[PET-OMAD-S (machine-learned potential)] rhombohedral RuPt2Au [#166]: volume = 15.0 Å³ per atom
[HSE06] rhombohedral KPtF6 [#166], (11-20) slab, 11.4 Å thick film: calculated band gap = 0.00 eV
[LDA] monoclinic ordered Sn0.5Ge0.5O2 [#12], (001) slab, 22.3 Å thick film: ionization potential = 8.37 eV
[PET-OMAD-S (machine-learned potential)] Sc5CN4 [I4/m]: elastic constant C44 = 129.7 GPa, Poisson's ratio (Hill average) = 0.215, longitudinal speed of sound in a polycrystal = 9.317 km/s, transverse speed of sound in a polycrystal = 5.614 km/s, elastic Debye temperature = 822.1 K
[SOGGA] monoclinic ZrScPd16 [#12]: volume = 14.8 Å³ per atom
[r2SCAN] rhombohedral BaRhPd2Ga4 [#166], (11-20) slab, 6.4 Å thick film: density of states within about 0.2 eV of the Fermi level = 0.510 states/eV per atom
[PBEsol] tetragonal Pd2AuSn [#123], neutral interstitial oxygen (O_i), vs. pure elements, 32 atoms/cell: defect formation energy = 0.01 eV
[BLYP] Ru8PtRh3 [C2], far pair: density of states within about 0.4 eV of the Fermi level = 1.063 states/eV per atom
[HSE06] trigonal ordered Hg0.375Zn0.625S0.375Se0.625 [#156]: calculated widest gap near the Fermi level = 0.883 eV, calculated gap between filled and empty levels = 0.883 eV
[PBEsol] monoclinic In5GaP6 [#8], neutral vacancy on the indium sublattice (VIn) (site 3 of 5), vs. pure elements, 36 atoms/cell (remark: doubtful: it relaxed to a cell whose proportions differ from the given one's by over 8%): defect formation energy = 4.22 eV
[r2SCAN] tetragonal Tl2MnCl2Br4 [#139], neutral interstitial chlorine (Cl_i), 36-atom supercell: largest spin moment on one atom = 3.086 μB
[HSE03] tetragonal Ti2Au [#139], (001) slab, 5.6 Å thick film: density of states within about 0.2 eV of the Fermi level = 2.078 states/eV per atom
[EAM (force field)] FeNiCu2 [P4mm], (110) surface, 7.1 Å film: surface energy = 1.62 J/m²
[HSE06] Hf2Zr2VN5 [C2/m], (100) surface, 13.7 Å film (remark: doubtful: it includes the strain energy of another functional's geometry): surface energy = 2.92 J/m²
[BEEF-vdW] monoclinic Sc5HfN6 [#12], (010) slab, 14.2 Å thick film (remark: doubtful: it includes the strain energy of another functional's geometry): surface energy = 2.65 J/m²
[PBEsol] trigonal BaLaAu2Zn2 [#164], substitutional gallium on the zinc site (GaZn), 1 of 8 replaced: density of states within about 0.4 eV of the Fermi level = 0.704 states/eV per atom
[rVV10] monoclinic Hf2Zr2VSe10 [#12]: density of states within about 0.4 eV of the Fermi level = 0.337 states/eV per atom, spin polarisation near the Fermi level = 60.77 %, largest spin moment on one atom = 1.332 μB
[PBEsol] β-SrHN, (010) slab, 5.8 Å thick film: calculated band gap = 0.80 eV
[PBEsol] tetragonal MoRu3Si2 [#123], (101) slab, 11.0 Å thick film: work function = 4.42 eV
[HSE06] orthorhombic ordered RbAuSe0.5Te0.5 [#38], (010) slab, 10.5 Å thick film (remark: doubtful: the cells may differ in a second way, such as a distortion that only some of them made, so their differences needn't come from the stated change): calculated smallest direct gap = 2.459 eV
[vdW-DF2] EuCl2 [Pnma], (010) surface, 4.4 Å film: net moment = 2.33 μB per atom
[PBEsol] monoclinic ZnN6 [#5], neutral vacancy on the nitrogen sublattice (VN) (site 8 of 8), 42-atom supercell: calculated gap between filled and empty levels = 0.616 eV
[r2SCAN] γ-Ni2SiO4: lattice constant a = 8.042 Å, density = 5.349 g/cm³, mean distance to the nearest neighbour = 1.772 Å, mean distance from Si to its 4 nearest neighbours = 1.657 Å [lab value: a = 8.044 Å (single crystal, 296 K, single-crystal X-ray diffraction at 23 C), density 5.348 g/cm³ (γ (spinel), 296 K, X-ray diffraction)]
[PBEsol] tetragonal Au2Zn2In [#139]: density of states within about 0.2 eV of the Fermi level = 0.319 states/eV per atom, elastic constant C11 = 86.46 GPa, elastic constant C12 = 90.72 GPa, elastic constant C13 = 82.30 GPa, elastic constant C33 = 206.2 GPa, elastic constant C44 = 13.02 GPa
[PBEsol] tetragonal CoPtNi2Al4 [#139], neutral antisite cobalt on the platinum sublattice (CoPt), vs. pure elements, 32 atoms/cell: defect formation energy = 0.53 eV
[r2SCAN] tetragonal BaTiPt [#129], (101) slab, 11.6 Å thick film: mean distance to the nearest neighbour = 2.782 Å, distance between the film's outermost nuclei = 10.23 Å, shortest distance between two atoms = 2.419 Å
[optB88-vdW] Nb3Ru [P4/mmm], neutral Ru vacancy, 32-atom cell: density of states within about 0.4 eV of the Fermi level = 0.740 states/eV per atom
[SOGGA] ZrPbO4 [I41/a], (110) surface, 7.4 Å film: electron affinity = 5.11 eV
[r2SCAN] monoclinic KC2N2I [#12]: volume = 25.0 Å³ per atom
[HISS] tetragonal CaCoNiGe2 [#119], substitutional iron on the cobalt site (FeCo), 1 of 5 replaced: density of states within about 0.4 eV of the Fermi level = 0.296 states/eV per atom, spin polarisation near the Fermi level = 17.36 %, net spin moment of the cell = 8.853 μB, largest spin moment on one atom = 2.992 μB
[HISS] eta-Ta2N3 [Pnma]: density of states within about 0.4 eV of the Fermi level = 0.178 states/eV per atom
[LDA] tetragonal La2AgSi2 [#127], neutral interstitial boron (B_i), vs. pure elements, 30 atoms/cell (remark: doubtful: it includes the strain energy of another functional's geometry): defect formation energy = 0.38 eV